1. GeSiO₄ [P2/c], neutral Ge vacancy, 24-site supercell: PBE+D3 net spin moment of the cell 4 μB, largest spin moment on one atom 0.548 μB
2. HfZrGe2O8 [I-4], neutral Hf-on-Ge antisite (site 2 of 2), 24-atom cell, from the pure elements: DFT-PBE (remark: doubtful) defect formation energy -5.14 eV
3. VAlC₂ [P6₃mc], (101̄0) surface plane, 5.7 Å thick film: DFT (LDA) ionization potential 5.45 eV
4. hexagonal Pd2Ge [P-62m]: DFT-PBEsol lattice constant a 6.697 Å, lattice constant c 3.415 Å, density 10.72 g/cm³, mean distance to the nearest neighbour 2.521 Å, mean distance from Ge to its 9 nearest neighbours 2.584 Å [observed: a = 6.67 Å (C22), density = 10.69 g/cm³ (Fe2P type, X-ray density)]
5. Pt₄ZnLa [Cmmm]: SevenNet-l3i5 (machine-learned potential) energy of formation -0.82 eV per atom
6. BiAgK₂ [Cmcm]: DFT-PBE volume 36.9 Å³ per atom [observed: BiAgK2 (C2221): volume = 35.01 Å³/atom (diffraction)]
7. delta′-Ti₂N, neutral interstitial O atom, 30-site supercell: DFT-PBE density of states within about 0.4 eV of the Fermi level 0.472 states/eV per atom
8. TiSeTe [P6̄m2], Sb substitutional on Te, substituted fraction x = 1/8: DFT-r2SCAN density of states within about 0.4 eV of the Fermi level 0.610 states/eV per atom
9. ZrHfSiGeO₈ [I4̄m2]: DFT (LDA) hole mass (harmonic mean over directions) 2.622 m_e, energy of mixing from HfZrSi2O8 and HfZrGe2O8 in the I-4m2 structure 6.511 meV/atom
10. Al₅CuO₈ [Pmna]: rigid-ion Morse (force field) volume 8.4 Å³ per atom
11. zinc-blende ZnS [F4̄3m]: DFT-PBE mean electronic relative permittivity 5.928 [observed: electronic permittivity = 5.13 (cubic)]
12. MoSSe [P-3m1], sheet, 3 layers: HSE06@PBE calculated smallest direct gap 2.227 eV
13. Si₃GeC₂ [Cc]: DFT-PBEsol elastic Debye temperature 771.4 K
14. WN [P6₃/mmc]: DFT-PBE density of states within about 0.4 eV of the Fermi level 0.344 states/eV per atom
15. Sn₂PbO₃ [P2₁/m], Au substitutional on Sn (site 2 of 2), substituted fraction x = 1/8: MACE-MPA-0 (machine-learned potential) (remark: doubtful: it includes the strain energy of another functional's geometry) substitution energy 2.59 eV
16. HfTiO4 [C2/m], (100) surface, 18.1 Å film: DFT-r2SCAN calculated band gap 3.84 eV [observed: HfTiO4 (orthorhombic, Pbcn): optical gap = 3.42 eV (film, annealed, indirect allowed transition, XPS Hf:Ti 0.38:0.62, optical absorption)]